When Zr₂Pt₂GaP (I-42d, no. 122) is calculated with HISS, the theoretical band gap E_g is 1.6 eV. When trigonal AgC₂N₃ ([0001]–[11-20] shear strain: +4.5%) is calculated with PBEsol+D3, the theoretical band gap E_g is 3.2 eV. We ran HISS on Ru₃Ir (Pmm2, no. 25) and found that its theoretical band gap E_g is 0.0 eV. When HfAlB₄ (P6/mmm, no. 191) ((1+1) SL) is calculated with optB86b-vdW, the theoretical band gap E_g is 0.0 eV. When Sn₅GeSi₃C (Cm, no. 8) ((001) biaxial strain, ε = -1.5%) is calculated with GGA-PBEsol, the theoretical band gap E_g is 0.0 eV. We ran rev-vdW-DF2 on BSe (R-3m) and found that its theoretical band gap E_g is 1.8 eV. When SnGeSiO₆ (P312, no. 149) ((0001) biaxial strain, ε = -3%) is calculated with N12, the theoretical band gap E_g is 2.9 eV. When Sr₂CN₂BrI (Cm, no. 8) (cell parameters taken from Ba₂CN₂BrI) is calculated with DD-r2SCANH, the theoretical band gap E_g is 6.0 eV. When FrInO₂ (I-42d, no. 122) (+2% uniaxial deformation along [100], cell otherwise fixed) is calculated with r²SCAN, the theoretical band gap E_g is 2.2 eV. When Sn₃GeSe₄ (Pm, no. 6) (-2.25% axial strain in the [010] direction) is calculated with HSE, the theoretical band gap E_g is 0.8 eV. Measurements on Sr2SnO4 (Cmce) find an optical gap of 4.6 eV (roughly, at an unstated temperature, by optical absorption). When Sr₂SnO₄ (Cmce, no. 64) is calculated with TASK, the theoretical band gap E_g is 4.8 eV. When CsKS₂ (Imm2, no. 44) (cell parameters taken from CsRbS₂) is calculated with M05-2X, the theoretical band gap E_g is 4.9 eV. Experiment gives unstrained PtGe (B31, Pnma) a band gap of 0 eV (a metal, no gap). We ran HSE12s on orthorhombic PtGe ((001) biaxial strain, ε = -3%) and found that its theoretical band gap E_g is 0.0 eV. When MgV₂S₆ (C2/m, no. 12) ((001) biaxial strain, ε = +1.5%) is calculated with HSE, the theoretical band gap E_g is 1.5 eV. When Be₅Ti (P6/mmm, no. 191) is calculated with optPBE-vdW, the theoretical band gap E_g is 0.0 eV. When In₃Al₂GaSb₆ (P31m, no. 157) ((0001) biaxial strain, ε = +0.75%) is calculated with PBE0-1/3, the theoretical band gap E_g is 1.9 eV. In the lab, ZnS (P63mc) shows a band gap of 3.83 eV (8H). We ran HSE on 8H-ZnS (P6₃mc, no. 186) and found that its theoretical band gap E_g is 3.4 eV. We ran HSE on OsSi4P4 (P1) (+1.5% uniaxial strain along [010]) and found that its theoretical band gap E_g is 2.2 eV. We ran DD-r2SCANH on B3 MgS and found that its theoretical band gap E_g is 5.7 eV. When Sn₃TeSe₈ (R-3m, no. 166) ([11-20]–[0001] shear strain: +1.5%) is calculated with r2SCAN+D3(BJ), the theoretical band gap E_g is 0.0 eV. When ZrNi₂P₂ (I4/mmm, no. 139) ((100) biaxial strain, ε = -0.5%) is calculated with r²SCAN, the theoretical band gap E_g is 0.0 eV. We ran r2SCAN+SOC on In₂Ga₂NSb₃ (Pmm2, no. 25) and found that its theoretical band gap E_g is 0.0 eV. When Pb5ZnS6 (P-3m1) (on the lattice of Pb5CdS6) is calculated with GGA-PBEsol, the theoretical band gap E_g is 0.2 eV. We ran DFT-LDA on NiAsTe (Pmn2₁, no. 31) and found that its theoretical band gap E_g is 0.0 eV.